In the lab, SiPt (Pnma) shows a volume of 14.79 Å³/atom (diffraction).
Q: What does DFT-PBE give for SiPt (Pmma)?
A: The V/N is 14.9 Å³/atom.